At the r²SCAN level, Li substituting for Ti in rutile TiO2 (space group P42/mnm) (1 in 16) shows a net spin moment of the cell of 1.017 μB and a largest spin moment on one atom of 0.167 μB.

At the r²SCAN level, Ta₃Nb₃Ga₂N₂ (space group Cm) shows a formation energy of -0.77 eV/atom.

At the r²SCAN level, FeF₂ (ferrous fluoride) (space group Pa3̄) shows a lattice constant a of 5.092 Å.

According to r²SCAN, the (100) surface of CaZrIr2Al (space group I-4m2) (6.3 Å film) has a work function of 3.70 eV.

According to HSE, Cl substituting for P (next to 3 Ta and 3 W) in TaW2MoP4 (space group P-6m2) (1 in 16) has a density of states within about 0.4 eV of the Fermi level of 0.348 states/eV per atom.

According to HISS, the (100) surface of Mn2Fe (space group C2/m) (4.3 Å film) (remark: doubtful) has a work function of 4.23 eV.

At the r²SCAN level, In₃GaAsSb₃ (space group R3m) shows a volume of 31.9 Å³/atom.

According to HSE, a (110) slab of Hf₂Pt₂AlSb (space group I4̄2d) (6.6 Å thin film) has a theoretical band gap of 0.00 eV.

According to rev-vdW-DF2, TaCo₂Al (space group Fm3̄m) has a density of states within about 0.4 eV of the Fermi level of 0.560 states/eV per atom, a spin polarisation near the Fermi level of -2.51 % and a largest spin moment on one atom of 0.978 μB. Experimentally, it has an ordered moment of 0.75 μB (for Co).

According to DFT-LDA, Cs₂Mg₂Zn₆AsP₅ (space group Fmm2) has a hole mass (harmonic mean over directions) of 0.357 m_e.

According to r²SCAN, v(Mn)⁰ (next to 7 Ni and 5 Pd) in Mn₂FePd₃Ni₆ (space group Amm2) (24-atom supercell) has a density of states within about 0.4 eV of the Fermi level of 0.657 states/eV per atom, a spin polarisation near the Fermi level of -55.24 %, a net spin moment of the cell of 28.03 μB and a largest spin moment on one atom of 3.871 μB.

At the HSE level, a (100) slab of Nb₂IrSi₂ (space group P4/mbm) (12.2 Å thin film) (remark: doubtful: it includes the strain energy of another functional's geometry) shows a surface energy of 2.51 J/m2.